{"compound": "ordered GaP0.5As0.5", "space_group": "P3m1", "system": "S_{P}, 11.1% S substitution", "observed": "undoped GaP0.5As0.5 (alloy, F-43m): band gap 2.0 eV (300 K)", "method": "DFT-PBEsol", "theoretical largest energy gap near the Fermi level [eV]": 0.539, "theoretical HOMO-LUMO energy gap ΔE_HL [eV]": 0.000}
{"compound": "Na6MnCl8", "space_group": "Fm-3m", "system": "neutral Cl vacancy (5-fold site), 30-atom cell", "method": "DFT-HSE06", "theoretical largest energy gap near the Fermi level [eV]": 2.987, "theoretical HOMO-LUMO energy gap ΔE_HL [eV]": 0.911, "net spin magnetisation per cell [μ_B]": 9, "largest atomic spin magnetic moment [μ_B]": 4.555}
{"compound": "ordered Mo0.5W0.5S2", "space_group": "P-6m2", "system": "neutral W_{Mo}, 24-site supercell", "observed": "undoped Mo0.5W0.5S2 (alloy, P63/mmc): band gap 1.4 eV (photoluminescence at ambient conditions)", "method": "HSE06@PBE", "theoretical largest energy gap near the Fermi level [eV]": 1.320, "theoretical HOMO-LUMO energy gap ΔE_HL [eV]": 1.320}
{"compound": "K3Mo2O7I", "space_group": "P63/mmc", "method": "revPBE", "theoretical largest energy gap near the Fermi level [eV]": 2.747, "theoretical HOMO-LUMO energy gap ΔE_HL [eV]": 2.747}
{"compound": "ordered Mg0.25Zn0.75O", "space_group": "Cm", "observed": "Mg0.25Zn0.75O (alloy, P63mc): band gap 3.83 eV (film, optical absorption)", "method": "HSE06@PBE", "theoretical largest energy gap near the Fermi level [eV]": 2.976, "theoretical HOMO-LUMO energy gap ΔE_HL [eV]": 2.976}
{"compound": "Cs3BrI2", "space_group": "Cmmm", "method": "HSE06+D3(BJ)", "theoretical largest energy gap near the Fermi level [eV]": 4.995, "theoretical HOMO-LUMO energy gap ΔE_HL [eV]": 4.995}
{"compound": "Ge2BiAsTe5", "space_group": "P3m1", "system": "Br_{Te} (next to 3 Bi), 5% Br substitution", "method": "DFT (LDA)", "theoretical largest energy gap near the Fermi level [eV]": 0.331, "theoretical HOMO-LUMO energy gap ΔE_HL [eV]": 0.000}
{"compound": "Sn4Si3GeO16", "space_group": "Imm2", "system": "neutral O vacancy (site 5 of 8), 24-atom cell", "method": "HSE06+D3(BJ)", "theoretical largest energy gap near the Fermi level [eV]": 3.614, "theoretical HOMO-LUMO energy gap ΔE_HL [eV]": 3.614}
{"compound": "ordered In0.5Ga0.5N", "space_group": "P3m1", "system": "neutral V_{Ga} (site 3 of 3), 36-site supercell", "observed": "In0.5Ga0.5N (alloy, wurtzite, P63mc): band gap 1.75 eV (film, 295 K, optical absorption)", "method": "DFT-HSE06", "theoretical largest energy gap near the Fermi level [eV]": 0.347, "theoretical HOMO-LUMO energy gap ΔE_HL [eV]": 0.347, "net spin magnetisation per cell [μ_B]": 3, "largest atomic spin magnetic moment [μ_B]": 0.531}
{"compound": "WMo3Se8", "space_group": "P-6m2", "method": "PBE+D3(BJ)", "theoretical largest energy gap near the Fermi level [eV]": 0.758, "theoretical HOMO-LUMO energy gap ΔE_HL [eV]": 0.758}
{"compound": "ZrSnS4", "space_group": "Pc", "system": "neutral S_{Sn}, 24-site supercell", "method": "HSE06@PBE", "theoretical largest energy gap near the Fermi level [eV]": 1.375, "theoretical HOMO-LUMO energy gap ΔE_HL [eV]": 1.375}
{"compound": "CdGe2I6", "space_group": "P-3m1", "system": "In substituting for Ge, 1 in 8", "method": "DFT-PBEsol", "remark": "doubtful: the moment doesn't fit the electron count, so bands are partly filled on this k-mesh", "theoretical largest energy gap near the Fermi level [eV]": 0.716, "theoretical HOMO-LUMO energy gap ΔE_HL [eV]": 0.000}
{"compound": "ordered ZnS0.5Se0.5", "space_group": "Pmn2_1", "system": "As_{S}, 25% As substitution", "method": "revTPSS", "theoretical largest energy gap near the Fermi level [eV]": 1.169, "theoretical HOMO-LUMO energy gap ΔE_HL [eV]": 0.000}
{"compound": "copper indium disulfide", "space_group": "P6_3/mmc", "observed": "CuInS2 (I-42d): band gap 1.54 eV (direct)", "method": "RPBE", "theoretical largest energy gap near the Fermi level [eV]": 0.769, "theoretical HOMO-LUMO energy gap ΔE_HL [eV]": 0.769}
{"compound": "Mg2ZnCd3O6", "space_group": "Cm", "method": "DFT (LDA)", "theoretical largest energy gap near the Fermi level [eV]": 0.359, "theoretical HOMO-LUMO energy gap ΔE_HL [eV]": 0.359}
{"compound": "Li2TaNbO6", "space_group": "R-3", "system": "Zr substituting for Nb, 1 in 4", "method": "DFT-PBE", "remark": "doubtful: the moment doesn't fit the electron count, so bands are partly filled on this k-mesh", "theoretical largest energy gap near the Fermi level [eV]": 2.728, "theoretical HOMO-LUMO energy gap ΔE_HL [eV]": 0.000}